First-principles data

anatase (TiO₂) (-3% equibiaxial strain in (001)) was studied in DFT-r2SCAN, where its average volume per atom equals 11.3 Å³/atom. When unstrained TiO2 (I41/amd) is measured, the volume is 12.01 Å³/atom (diffraction). Within DFT-PBEsol, In5AsAlP7 [R3m] is found to have an average volume per atom of 24.2 Å³/atom. LaCrCl₂F₄ [No. 139] (non-spin-polarized) was studied in r2SCAN+rVV10, where its average volume per atom equals 22.4 Å³/atom. Within r2SCAN+D3(BJ), C18H10I2N2 [P21/c] is found to have an average volume per atom of 11.3 Å³/atom.